With HSE06+D3, we obtain for coronene (C24H12) (at p = 2 GPa) a lattice parameter a of 9.661 Å, a b lattice parameter of 4.561 Å, a c of 15.10 Å, a mass density of 1.599 g/cm³, an average distance from each atom to its closest neighbor of 1.190 Å and a shortest center-to-vertex distance in the C coordination polyhedron of 1.078 Å. Experiment gives C24H12 (P21/c) a = 10.049, c = 16.094 Å (on the paper's own axes). Calculations on Ag2 Au2 In1 [C2/c] with DFT (r2SCAN) yield a lattice parameter a of 9.825 Å, a b lattice parameter of 5.224 Å, a c of 7.739 Å, a mass density of 13.23 g/cm³, an average distance from each atom to its closest neighbor of 2.873 Å and a β (conventional cell) of 113.7 degrees. With DFT-PBEsol, we obtain for Cr1 N4 Ti1 V2 [P2/m] a lattice parameter a of 5.006 Å, a b lattice parameter of 2.916 Å, a c of 5.048 Å, a mass density of 6.171 g/cm³ and an average distance from each atom to its closest neighbor of 2.048 Å. With DFT (r2SCAN), we obtain for Mg1 N1 Sc2 [P6_3/mmc] ((0001)-plane biaxial strain: +1.5%) a lattice parameter a of 3.286 Å, a c of 15.69 Å, a mass density of 2.902 g/cm³, an average distance from each atom to its closest neighbor of 2.506 Å, a shortest center-to-vertex distance in the Mg coordination polyhedron of 3.286 Å and a largest Mg–ligand distance in the first coordination shell of 3.316 Å. Calculations on C18H10Cl2N2 [P2_1/c] with HSE06+D3 yield a lattice parameter a of 14.83 Å, a b lattice parameter of 5.830 Å, a mass density of 1.604 g/cm³, an average distance from each atom to its closest neighbor of 1.207 Å and a β (conventional cell) of 101.4 degrees. Measurements on C18H10Cl2N2 (P21/c) find a = 14.73, b = 5.803, c = 7.654 Å (single crystal, 113 K, single-crystal X-ray diffraction, on the paper's own axes). Calculations on yttrium orthotantalate (YTaO4) [P-4m2] (at p = 2.5 GPa) with DFT (r2SCAN) yield a lattice parameter a of 3.557 Å, a c of 5.349 Å, a mass density of 8.191 g/cm³, an average distance from each atom to its closest neighbor of 2.098 Å, a shortest center-to-vertex distance in the O coordination polyhedron of 2.021 Å and a largest O–ligand distance in the first coordination shell of 2.558 Å. Experiment gives YTaO4 (phase not stated) at ambient pressure a density of 7.5 g/cm³ (Nb-activated phosphor). With DFT (r2SCAN), we obtain for Ag2 Cu2 In1 Sc2 Sn1 [P-4m2] (remark: doubtful: the k-mesh, or the interpolation on it, may be too coarse) a lattice parameter a of 4.669 Å and a c of 6.511 Å. Calculations on spinel cadmium aluminum oxide [Fd-3m] (at p = 4 GPa) with hybrid DFT (HSE06) yield a lattice parameter a of 8.328 Å, a mass density of 5.298 g/cm³, an average distance from each atom to its closest neighbor of 1.952 Å and an average distance from the Al site to its 6 nearest neighbors of 1.928 Å.